Simulation summary

We ran DFT (r2SCAN) on orthorhombic Sc12Co5In (Immm) (remark: the magnetic order is undecided) and found that its largest local moment is 1.33 μ_B, its spontaneous magnetization is 0.00 T, its Fermi-level spin polarization magnitude is 0.00 % and its E(lowest non-FM order) − E(FM) is 0.0 meV per magnetic atom.

We ran DFT (r2SCAN) on the (201) surface of Lu2Au2Sn (P4/mbm) and found that its surface energy is 1.1 J m-2.

We ran B3LYP on monoclinic SrZn15O16 (Cm) and found that its calculated VBM–CBM gap is 2.9 eV.

We ran DFT (r2SCAN) on the (101) face of tetragonal Ag3SbS4 (I-42m) (remark: perhaps lowered by a distortion) and found that its surface energy is 0.3 J m-2.

When orthorhombic Mn6Co5In (Cmmm) is calculated with DFT (r2SCAN), the ΔEf is -0.1 eV per atom.

We ran DFT (r2SCAN) on tetragonal MnCoGa2 (P4/mmm) and found that its mean atomic volume is 13 Å^3/atom. In the lab, MnCoGa2 (Fm-3m) shows a volume of 12.47 Å³/atom (diffraction).

We ran r²SCAN+rVV10 on the (0001) face of rhombohedral Sc2ON (R-3m) and found that its surface energy is 2.2 J m-2.

We ran DFT (r2SCAN) on Ta3Si2 (P4/mbm) and found that its mean atomic volume is 16 Å^3/atom.

When tetragonal Tb2OsAl4Si2 (I4/mmm) is calculated with derived from r²SCAN, and from the RPA on the lowest face (on RPBE's orbitals, with r²SCAN's relaxation), the shear modulus times atomic spacing, normalized by the random-phase approximation (RPA) surface energy is 15.2.

We ran DFT (r2SCAN) on the (211) face of cubic TiPtZn2 (Fm-3m) and found that its WF is 4.3 eV.

When the (001) surface of Ru2Pt3 (I4/mmm) is calculated with DFT (r2SCAN), the surface energy is 1.9 J m-2.

We ran r²SCAN+U on CuNiMnO4 (P4122) and found that its shear modulus G is 66 GPa and its Young's modulus E is 176 GPa.

When rhombohedral Fe4Co3Si3 (R3m) is calculated with DFT (r2SCAN), the largest local moment is 2.92 μ_B, the spontaneous magnetization is 1.20 T, the Fermi-level spin polarization magnitude is 100 % and the E(lowest non-FM order) − E(FM) is 17 meV per magnetic atom.

We ran the study of a defect in DD-RSH-CAM (with r²SCAN+rVV10's lattice and size correction) on Cu_i in orthorhombic BiAlS3 (Ama2) and found that its depth of the defect donor level below the conduction band edge (DD-RSH-CAM functional) is 0.55 eV, its DD-RSH-CAM acceptor transition level of the defect relative to the valence band maximum is 2.47 eV and its deepest defect level from the nearest band edge (DD-RSH-CAM) is 0.88 eV.

We ran DFT (r2SCAN) on MoAlGe (Fdd2) (slab: large) (remark: −1.13 eV and −1.25 eV on other faces) and found that its adsorption energy E_ads of N at the r2SCAN level is -1.53 eV.

We ran DFT (r2SCAN) on carlinite (Tl2S) and found that its electronic dielectric permittivity εel (r2SCAN meta-GGA) is 11.91.